* orthorhombic Co3 Fe1 O8 (Immm): r²SCAN max. atomic moment 1.66 Bohr magnetons, magnetization 0.56 T, unsigned degree of spin polarisation at EF 100 %, E(lowest non-FM order) − E(FM) 9 meV per magnetic atom
* triclinic Ca3 Cu12 O48 Rh1 Sn16 (P1): HSE (remark: the magnetic order is undecided) max. atomic moment 2.11 Bohr magnetons, magnetization 0.12 T, E(lowest non-FM order) − E(FM) -2 meV per magnetic atom
* trigonal Cl6 Mn1 Nb1 (P-31c): r²SCAN (remark: the magnetic order is undecided) max. atomic moment 4.44 Bohr magnetons, magnetization 0.33 T, E(lowest non-FM order) − E(FM) 0.0 meV per magnetic atom
* MnCu48Sn15 (Fmm2): r²SCAN (remark: the magnetic order is undecided) max. atomic moment 4.10 Bohr magnetons, magnetization 0.06 T, unsigned degree of spin polarisation at EF 1 %, E(lowest non-FM order) − E(FM) -1 meV per magnetic atom
* trigonal Al15 O48 V1 W8 (P312): HSE (remark: the magnetic order is undecided) max. atomic moment 1.48 Bohr magnetons, magnetization 0.03 T
* tetragonal Ir1 Ni31 (I4/mmm): r²SCAN max. atomic moment 0.86 Bohr magnetons, magnetization 0.80 T, unsigned degree of spin polarisation at EF 73 %, E(lowest non-FM order) − E(FM) 40 meV per magnetic atom
* tetragonal Al1 Ba3 O5 (I4/mcm): r²SCAN max. atomic moment 0.43 Bohr magnetons, magnetization 0.08 T, unsigned degree of spin polarisation at EF 100 %, E(lowest non-FM order) − E(FM) 46 meV per magnetic atom
* NaBa3PdO6 (R-3c): r²SCAN max. atomic moment 0.27 Bohr magnetons, magnetization 0.07 T, unsigned degree of spin polarisation at EF 98 %, E(lowest non-FM order) − E(FM) 18 meV per magnetic atom
* rhombohedral Nb3 Sn2 Ti3 (R32): r²SCAN max. atomic moment 0.34 Bohr magnetons, magnetization 0.14 T, unsigned degree of spin polarisation at EF 9 %, E(lowest non-FM order) − E(FM) 5 meV per magnetic atom
* tetragonal Ge1 Ru2 Ta1 (I4/mmm): r²SCAN+rVV10 (remark: the magnetic order is undecided) max. atomic moment 0.45 Bohr magnetons, magnetization 0.18 T, unsigned degree of spin polarisation at EF 84 %, E(lowest non-FM order) − E(FM) 0.3 meV per magnetic atom
* double perovskite Sr₂YRuO₆: r²SCAN max. atomic moment 1.60 Bohr magnetons, magnetization 0.00 T, E(lowest non-FM order) − E(FM) -36 meV per magnetic atom; vs experimental value: ordered moment = 1.85 μB (for Ru, at a low temperature)
* triclinic Cu16 S32 Sn8 V1 Zn7 (P1): r²SCAN (remark: the magnetic order is undecided) max. atomic moment 2.12 Bohr magnetons, magnetization 0.03 T, E(lowest non-FM order) − E(FM) -1 meV per magnetic atom
* γ-Ti₃O₅: r²SCAN+rVV10 max. atomic moment 0.51 Bohr magnetons, magnetization 0.27 T, E(lowest non-FM order) − E(FM) 4 meV per magnetic atom
* triclinic Al7 Cu1 O32 Ru8 (P-1): r²SCAN (remark: the magnetic order is undecided) max. atomic moment 1.40 Bohr magnetons, magnetization 0.00 T
* monoclinic Dy3 Ru4 U2 (C2/m): r²SCAN (remark: 4f moments left out) max. atomic moment 1.05 Bohr magnetons, magnetization 0.00 T, unsigned degree of spin polarisation at EF 0.00 %, E(lowest non-FM order) − E(FM) -11 meV per magnetic atom
* monoclinic Cr3 Mn1 V6 (P2₁/m): r²SCAN max. atomic moment 2.12 Bohr magnetons, magnetization 0.00 T, unsigned degree of spin polarisation at EF 0.00 %
* tetragonal Pb1 Y1 Zr1 (P4/nmm): r²SCAN (remark: the magnetic order is undecided) max. atomic moment 0.25 Bohr magnetons, magnetization 0.00 T, unsigned degree of spin polarisation at EF 0.00 %, E(lowest non-FM order) − E(FM) -1 meV per magnetic atom
* tetragonal Mn4 N3 (P4/mmm): r²SCAN max. atomic moment 3.38 Bohr magnetons, magnetization 0.09 T, unsigned degree of spin polarisation at EF 26 %, E(lowest non-FM order) − E(FM) -211 meV per magnetic atom
* YbB12 (Fm-3m): r²SCAN+rVV10 max. atomic moment 0.31 Bohr magnetons, magnetization 0.00 T, unsigned degree of spin polarisation at EF 0.00 %, E(lowest non-FM order) − E(FM) -5 meV per magnetic atom
* tetragonal B1 Fe5 Si2 (I4/mcm): r²SCAN max. atomic moment 2.34 Bohr magnetons, magnetization 0.00 T, unsigned degree of spin polarisation at EF 0.00 %, E(lowest non-FM order) − E(FM) -5 meV per magnetic atom
* Fe48Sn15Ge (Fmm2): r²SCAN max. atomic moment 2.78 Bohr magnetons, magnetization 1.65 T, unsigned degree of spin polarisation at EF 34 %, E(lowest non-FM order) − E(FM) 29 meV per magnetic atom
* orthorhombic As1 Fe48 Sn15 (Fmm2): r²SCAN max. atomic moment 2.79 Bohr magnetons, magnetization 1.65 T, unsigned degree of spin polarisation at EF 37 %, E(lowest non-FM order) − E(FM) 30 meV per magnetic atom
* rhombohedral Mg7 Nb1 O16 (R3): r²SCAN max. atomic moment 0.71 Bohr magnetons, magnetization 0.00 T
* tetragonal Ni1 Sb2 U1 (P4/nmm): r²SCAN max. atomic moment 2.40 Bohr magnetons, magnetization 0.00 T, unsigned degree of spin polarisation at EF 0.00 %, E(lowest non-FM order) − E(FM) -42 meV per magnetic atom
* triclinic Ba7 Bi1 O16 (P1): PBE0 max. atomic moment 0.13 Bohr magnetons, magnetization 0.00 T
* rhombohedral Gd2 Zn17 (R-3m): r²SCAN max. atomic moment 7.13 Bohr magnetons, magnetization 0.00 T, unsigned degree of spin polarisation at EF 0.00 %, E(lowest non-FM order) − E(FM) -15 meV per magnetic atom
* spherocobaltite (CoCO₃): r²SCAN max. atomic moment 2.59 Bohr magnetons, magnetization 0.00 T, E(lowest non-FM order) − E(FM) -10 meV per magnetic atom; vs experimental value: saturation magnetisation = 0.0603 T (in the basal plane, spontaneous weak ferromagnetic moment of canted antiferromagnet, not sublattice saturation)
* GdCuO2 (R-3m): r²SCAN+U+rVV10 max. atomic moment 6.85 Bohr magnetons, magnetization 0.00 T, E(lowest non-FM order) − E(FM) -5 meV per magnetic atom
* monoclinic Ca2 Ir1 O6 Zn1 (P2₁/c): r²SCAN max. atomic moment 1.13 Bohr magnetons, magnetization 0.00 T, E(lowest non-FM order) − E(FM) -31 meV per magnetic atom
* hexagonal Al3 Cu2 Eu1 (P6/mmm): r²SCAN max. atomic moment 6.73 Bohr magnetons, magnetization 0.00 T, unsigned degree of spin polarisation at EF 0.00 %, E(lowest non-FM order) − E(FM) -28 meV per magnetic atom
* tetragonal Ca1 Mg7 Ni16 O32 (I-42m): r²SCAN+U max. atomic moment 0.99 Bohr magnetons, magnetization 0.33 T, E(lowest non-FM order) − E(FM) 4 meV per magnetic atom
* triclinic Fe1 Li24 Nb7 O28 (P1): r²SCAN (remark: the magnetic order is undecided) max. atomic moment 3.38 Bohr magnetons, magnetization 0.00 T, E(lowest non-FM order) − E(FM) -1 meV per magnetic atom